When EuIrGe3 (I4mm) is calculated with rev-vdW-DF2, the lattice parameter a is 4.435 Å and the c lattice constant is 10.053 Å. Experiment gives EuIrGe3 (I4mm) a = 4.43, c = 10.041 Å (tetragonal BaNiSn3-type, powder XRD). When monazite EuPO4 is calculated with B3LYP, the lattice parameter a is 6.424 Å, the unit cell dimension b is 6.950 Å, the c lattice constant is 8.099 Å and the beta is 126.04 deg. When it is measured, b = 6.864 Å (powder X-ray diffraction, on the paper's own axes). We ran rVV10 on InNaTe2 (I4/mcm) and found that its lattice parameter a is 8.388 Å and its c lattice constant is 7.311 Å. In the lab, InNaTe2 (I4/mcm) shows a = 8.33, c = 7.27 Å. We ran hybrid DFT (HSE06) on gamma-CsPbI3 (Pnma) and found that its lattice parameter a is 9.004 Å, its unit cell dimension b is 12.514 Å and its c lattice constant is 8.814 Å. When it is measured, a = 10.45, b = 4.796, c = 17.76 Å (single crystal, 295 K, single-crystal X-ray diffraction, on the paper's own axes). We ran AM05 on TaPbSe2 (P-6m2) and found that its lattice parameter a is 3.426 Å and its c lattice constant is 9.358 Å. As measured, TaPbSe2 (P-6m2) has a = 3.447, c = 9.353 Å (295 K, powder X-ray diffraction). When B4C (Cm) is calculated with optB88-vdW, the lattice parameter a is 8.775 Å, the unit cell dimension b is 5.610 Å, the c lattice constant is 5.059 Å and the beta is 118.83 deg. We ran SCAN on TiS3 (P21/m) and found that its lattice parameter a is 5.025 Å, its unit cell dimension b is 3.409 Å, its c lattice constant is 9.019 Å and its beta is 97.64 deg. In experiments on TiS3 (P21/m), a = 4.968, b = 3.401, c = 8.81 Å (295 K, powder X-ray diffraction, on the paper's own axes). We ran MS2 on orthorhombic PdSe2 (Pbca) and found that its lattice parameter a is 5.716 Å, its unit cell dimension b is 5.859 Å and its c lattice constant is 8.201 Å. In experiments on PdSe2 (Pbca), a = 5.741, b = 5.866, c = 7.691 Å (powder, on the paper's own axes). We ran B3LYP on KF (Fm-3m) and found that its lattice parameter a is 5.395 Å. When KF (Fm-3m) is measured, a = 5.34 Å (298 K). We ran BEEF-vdW on cubic La2O3 and found that its lattice parameter a is 11.457 Å. Experimentally, it has a = 11.4 Å (C-rare earth (bixbyite), not the stable form). When antifluorite Li2Se is calculated with hybrid DFT (HSE06), the lattice parameter a is 5.984 Å. Measurements on it find a = 6.002 Å (antifluorite). When γ-WBi2O6 is calculated with AM05, the lattice parameter a is 5.486 Å, the unit cell dimension b is 16.656 Å and the c lattice constant is 5.513 Å. When it is measured, a = 5.441, b = 16.44, c = 5.47 Å (298 K, powder XRD, on the paper's own axes). We ran r²SCAN+D3 on VMg2BiO6 (Pnma) and found that its lattice parameter a is 12.149 Å, its unit cell dimension b is 5.434 Å and its c lattice constant is 7.881 Å. We ran AM05 on NaCl-type RbBr and found that its lattice parameter a is 6.976 Å. When RbBr (Fm-3m) is measured, a = 6.854 Å (NaCl structure). We ran DFT (LDA) on cubic TiSrO3 and found that its lattice parameter a is 3.854 Å. When it is measured, a = 3.905 Å (cubic perovskite, single crystal, XRD). We ran optB86b-vdW on ZrCuCsS3 (Cmcm) and found that its lattice parameter a is 3.763 Å, its unit cell dimension b is 15.276 Å and its c lattice constant is 9.796 Å. Experiment gives it a = 3.781 Å (single crystal, 293 K, single-crystal X-ray diffraction, on the paper's own axes).